Simulation summary

Q: What does LDA give for Mo4TiSTe9 (#8)?
A: The calculated band gap Eg is 0.00 eV.

Task: estimate the revTPSS result for Ti5Pt4NiGe5 (R3m) (at 6 GPa).
Answer: electron effective mass m* 1.95 m0

Q: What does PBEsol give for InAl3As3P (#38)?
A: The mh* (harmonic average over directions) is 0.196 m0.

Q: What does r2SCAN give for CaIn2CdCl6 (#146) (remark: doubtful)?
A: The electron effective mass m* is 0.95 m0.

Task: estimate the r²SCAN-L result for TiFe3Tl2 (#123) (remark: doubtful).
Answer: calculated band gap Eg 0.00 eV

Q: What does optPBE-vdW give for Ba2CaNbS6 (#12)?
A: The density of states N(E) averaged over approximately EF ± 0.2 eV is 0.815 states/eV per atom.

Q: What does GW (G0W0 from HSE06) give for ordered Si0.5Sn0.5 (#82) ((001)-plane biaxial strain: -0.8%)?
A: The calculated band gap Eg is 0.89 eV.

Q: What does LDA give for Mn4NiGa5 (#123) (constrained to the Mn4NiAl5 lattice)?
A: The calculated band gap Eg is 0.00 eV.

Task: estimate the rVV10 result for C8H12O4 (P-1) (remark: doubtful).
Answer: mh* (harmonic average over directions) 2.479 m0

Q: What does PET-OMat-S (machine-learned potential) give for Ti3NbN (#221) (constrained to the Hf3NbN lattice)?
A: The bulk modulus B is 79 GPa.

Task: estimate the PBEsol result for ErPtO2 (#166).
Answer: atomic volume 14.9 Å³/atom

Task: estimate the HSE12 result for Ag2MoBr6 (#148).
Answer: magnetization M 0.22 μ_B/atom

Task: estimate the TASK result for Ca3LaNP2 (Immm) (remark: doubtful).
Answer: mh* (harmonic average over directions) 0.495 m0

Task: estimate the PET-OMat-S (machine-learned potential) result for MnTa2Se4 (C2/m) (remark: without LO-TO splitting).
Answer: highest Γ-point phonon frequency 253 cm-1

Q: What does r²SCAN+D3(BJ) give for TaSeS (#6)?
A: The density of states N(E) averaged over approximately EF ± 0.4 eV is 0.494 states/eV per atom.

Q: What does r2SCAN give for Pd2Sb (Cmc21)?
A: The density of states N(E) averaged over approximately EF ± 0.4 eV is 0.287 states/eV per atom, the GH is 41.27 GPa, the Young's modulus E in the Hill approximation is 112.5 GPa, the Poisson's ratio (Voigt–Reuss–Hill average) is 0.363, the polycrystalline P-wave velocity is 4.272 km/s and the shear sound speed (polycrystalline) is 1.980 km/s.

Task: estimate the LDA result for hexagonal lanthanum oxysulphide (#164).
Answer: atomic volume 19.0 Å³/atom
In experiments on it, the volume is 19.70 Å³/atom (diffraction).

Q: What does PBEsol give for ordered AlP0.5As0.5 (#122)?
A: The atomic volume is 21.7 Å³/atom.

Task: estimate the rev-vdW-DF2 result for SnSTe (Pm) (Pm order with 43% unlike pairs).
Answer: formation enthalpy -0.26 eV per atom

Task: estimate the HSE06 result for MnCoNi14 (Amm2) (remark: doubtful: it includes the strain energy of another functional's geometry).
Answer: formation enthalpy -0.12 eV per atom

Q: What does PET-OMat-S (machine-learned potential) give for SrPdSn2 (Cmcm)?
A: The lowest optical phonon frequency at Γ (imaginary shown as negative) is 30.44 cm-1.

Q: What does r²SCAN+D3(BJ) give for N2S3O (#9)?
A: The calculated band gap Eg is 2.36 eV.

Q: What does PBEsol+D3(BJ) give for Hg3SeTe2 (#119) (under 6 GPa pressure)?
A: The atomic volume is 28.7 Å³/atom.

Task: estimate the SevenNet-0 (machine-learned potential) result for CoCu2In4 (R-3m).
Answer: atomic volume 18.7 Å³/atom

Q: What does HSE06 give for Rh4P4Se3S (R3)?
A: The calculated direct gap Eg,dir is 2.243 eV and the mh* (harmonic average over directions) is 0.335 m0.

Q: What does HSE06 give for Hf5Mn4Cu (P4/mmm) (+1.2% uniaxial strain along [110])?
A: The calculated band gap Eg is 0.00 eV.

Q: What does PBEsol give for Fe3Se (#63)?
A: The magnetization M is 1.45 μ_B/atom.

Task: estimate the LAK result for TiPdGe (#62).
Answer: calculated band gap Eg 0.00 eV

Task: estimate the HSE06 result for Sc3In3TiSe8 (#166).
Answer: calculated band gap Eg 0.00 eV

Task: estimate the r²SCAN+D3(BJ) result for 3R-Lu2CCl2.
Answer: atomic volume 20.1 Å³/atom

Task: estimate the rev-vdW-DF2 result for HfSn2ZrSe8 (#156).
Answer: mh* (harmonic average over directions) 0.571 m0

Task: estimate the mBEEF result for Zr5Ru4In (#123) (+2.4% [100] uniaxial strain).
Answer: strain energy per atom 8.017 meV atom⁻¹ and uniaxial stress (+ tensile, − compressive) 5.890 GPa